According to r2SCAN+SOC, TiPdZn2 (space group F-43m, #216) has an atomic volume of 14.5 Å^3/atom.
At the DFT-LDA level, the (100) surface of BaCaCdAs2 (space group Cmc21) (8.8 Å film) shows a VBM depth below vacuum of 4.01 eV.
At the HSE level, LaTiO3(001) (space group C2/m, #12) (film thickness 11.7 Å) shows a computed minimum vertical band gap of 0.323 eV. Experimentally, bulk LaTiO3 (Pnma) has a band gap of 0.2 eV (300 K, optical conductivity).
At the r2SCAN+rVV10 level, the neutral point defect V_Se (site 2 of 7) in NbW3SSe7 (space group Pm, #6) (24-atom simulation cell, with respect to the elemental phases) shows a formation energy E_f of 3.50 eV.
According to r2SCAN50, the point defect Zn_Cd in MgCd2O3 (space group Cmc21, #36) (1-in-12 replacement) has a computed maximum gap around the Fermi energy of 5.406 eV and a computed HOMO-LUMO energy gap ΔEHL of 5.406 eV.
At the DFT-LDA level, the point defect Sc_In in La6In2CO (space group Fm-3m, #225) (1-in-8 replacement) (remark: doubtful: it includes the strain energy of another functional's geometry) shows a substitutional energy of 2.53 eV.
At the r²SCAN level, VRuFePt (space group Pmmm, #47) (remark: doubtful) shows a unit-cell parameter a of 3.595 Å, a b lattice parameter of 3.824 Å and a length of lattice vector c of 3.975 Å.
At the GGA-PBEsol level, the point defect Ni_Au (next to 10 Ag and 2 Au) in Au3Ag7 (space group P-1, #2) (1-in-9 replacement) shows an average DOS within approximately ±0.4 eV of the Fermi level of 0.291 states/eV per atom.
According to PET-OMat-S (machine-learned potential), RuRh3(10-10) (space group P63/mmc, #194) (film thickness 9.3 Å) has a specific surface energy of 2.15 J m-2.
According to MACE-MPA-0 (machine-learned potential), BaSrSnTiO6 (space group F-43m, #216) has an atomic volume of 13.4 Å^3/atom.
According to PET-MAD-S 1.6 (machine-learned potential), a vanadium-on-Ti substitution (3-fold site) in Ti4W4C5 (space group R3m, #160) (1-in-8 replacement) has a substitutional energy of 0.85 eV.
According to GGA-PBEsol, InN(10-10) (film thickness 9.2 Å) has a specific surface energy of 1.34 J m-2.
At the GGA-PBEsol level, the (010) surface of Ti2VSi3 (space group Amm2) (9.3 Å film) shows a computed band gap of 0.00 eV.
At the rMS-RPBEl level, Zr3Sn (space group Pm-3m, #221) shows an atomic volume of 22.2 Å^3/atom. In the lab, Zr3Sn (Pm-3n) shows a volume of 22.31 Å³/atom (diffraction).
According to r²SCAN, the point defect Bi_Sn in ZrRhSn (space group P-62c, #190) (1-in-12 replacement) has an average DOS within approximately ±0.4 eV of the Fermi level of 0.357 states/eV per atom.
At the HSE level, UCuAs2 (space group P4/nmm, #129) shows an average DOS within approximately ±0.2 eV of the Fermi level of 0.301 states/eV per atom, a spin polarization near EF of 43.52 % and a largest local spin magnetic moment μ_spin of 2.029 μB.
At the r²SCAN level, Ti3ZnN(10-10) (space group P63/mmc, #194) (film thickness 19.6 Å) shows an average DOS within approximately ±0.2 eV of the Fermi level of 0.566 states/eV per atom.
According to SevenNet-0 (machine-learned potential), NiBi4(100) (space group P4/nbm, #125) (film thickness 9.7 Å) has a specific surface energy of 0.29 J m-2.
At the SCAN+rVV10 level, the point defect Ag_Ru in Ru3Pt (space group P63/mmc, #194) (1-in-18 replacement) shows an average DOS within approximately ±0.4 eV of the Fermi level of 1.021 states/eV per atom.
At the r²SCAN level, the point defect Zr_Bi in pyroxene-type BiGaO3 (1-in-8 replacement) shows a net spin magnetic moment per cell of 1 μB and a largest local spin magnetic moment μ_spin of 0.118 μB.
At the HSE level, IrCo2Ga(110) (space group F-43m, #216) (film thickness 4.1 Å) (remark: doubtful) shows a spin polarization near EF of -5.93 %.
According to r2SCAN+D3(BJ), the point defect Cl_O (next to 1 Ca and 2 Sn) in K2CaSnO4 (space group P2/m, #10) (1-in-16 replacement) has a computed maximum gap around the Fermi energy of 2.407 eV and a computed HOMO-LUMO energy gap ΔEHL of 0.000 eV.
According to r²SCAN, the point defect Ta_Mo in Mo2Si (space group I4/mcm, #140) (1-in-16 replacement) has a unit-cell parameter a of 5.942 Å, a length of lattice vector c of 4.937 Å, an average of the 15 shortest interatomic distances from the doping site of 2.932 Å and a relative change in mean atomic volume of 0.699 %.
At the r²SCAN level, CsAuZnSe2 (space group Cmme, #67) shows an E_f of -0.89 eV atom⁻¹.
At the r²SCAN level, the neutral point defect V_In (site 4 of 4) in In6P2As3Sb (space group Pmm2, #25) (periodic cell with 24 atoms) shows a mean outward displacement of first-shell atoms from the defect site of -0.377 Å and a largest host-atom relaxation distance of 0.442 Å.
At the WC level, Li2SrAsH (space group Cmcm, #63) shows a B0 of 39 GPa.
According to optB88-vdW, a neutral W-on-Si antisite (next to 1 Mo, 4 Nb and 5 Si) in Nb2WMoSi8 (space group Cmm2) (36-atom cell, from the pure elements) (remark: doubtful: it includes the strain energy of another functional's geometry) has a formation energy E_f of 2.58 eV.
At the GGA-PBEsol level, CoAlF6(10-10) (space group R-3, #148) (film thickness 7.2 Å) shows a net magnetic moment μ of 0.50 μB/atom.
According to r2SCAN+rVV10, the neutral point defect V_Cl (site 2 of 2) in CaInCl3 (space group Cmcm, #63) (30-atom simulation cell, with respect to the elemental phases) has a formation energy E_f of 4.44 eV.
According to OFR2, W2Ru2CoPdSi6 (space group Fmm2, #42) has an average DOS within approximately ±0.4 eV of the Fermi level of 0.359 states/eV per atom.
According to GGA-PBEsol, the point defect Se_Sc in wolframite-type ScTaO4 (1-in-4 replacement) has a substitutional energy of 9.87 eV.
At the r²SCAN level, the neutral point defect V_O (site 3 of 3) in MgNb2O6 (space group P21/c, #14) (periodic cell with 36 atoms) shows a mean outward displacement of first-shell atoms from the defect site of 0.313 Å and a largest host-atom relaxation distance of 0.473 Å.